Calculated properties

Q: What does PET-MAD-S 1.6 (machine-learned potential) give for VWTa₄C₆ (P3m1) ((0001) plane strained biaxially by -2.4%)?
A: The average volume per atom is 10.4 Å^3/atom.

In the lab, AlN (P63mc) shows a volume of 10.43 Å³/atom (diffraction).
Q: What does AM05 give for aluminum nitride (AlN) (F-43m)?
A: The average volume per atom is 10.5 Å^3/atom.

Task: estimate the PET-MAD-S 1.6 (machine-learned potential) result for AlGaInAs₃ (P3m1).
Answer: second-order elastic constant C44 30.76 GPa, Hill-averaged Poisson ratio 0.265, empirically estimated Vickers hardness 5.181 GPa, longitudinal sound velocity vl (polycrystalline) 4.685 km/s, aggregate shear-wave velocity VS 2.648 km/s and ΘD (elastic) 301.2 K

Task: estimate the GFN1-xTB (tight binding) result for SnGe3 (P3m1) (+0.5% biaxial strain in the (11-20) plane).
Answer: total energy per atom referenced to zero strain 0.453 meV atom⁻¹ and direction-averaged in-plane stress σip (positive for tension) 0.541 GPa

Task: estimate the DFT (PBEsol) result for CdMgSSe (P3m1).
Answer: lowest zone-center optical phonon frequency (negative if imaginary) 47.52 cm^-1, mean electronic dielectric constant ε∞ 5.425 and orientationally averaged refractive index in the long-wavelength limit 2.329

Q: What does PET-OMat-S (machine-learned potential) give for Mn2NiS2Se (P3m1)?
A: The GH is 38.99 GPa, the E_Hill is 95.69 GPa, the second-order elastic constant C11 is 107.6 GPa, the second-order elastic constant C12 is 19.41 GPa, the second-order elastic constant C13 is 39.87 GPa and the second-order elastic constant C33 is 116.5 GPa.

Q: What does BLYP give for Lu₂Ge₂O₅ (P-3m1) (external pressure of 6 GPa)?
A: The harmonic mean of the directional hole effective masses is 1.675 m_0.

Task: estimate the DFT (PBEsol) result for SnZrTi₂O₈ (I-4) (uniaxial [001] strain of +2.4%).
Answer: avg. transverse strain εT -0.445 %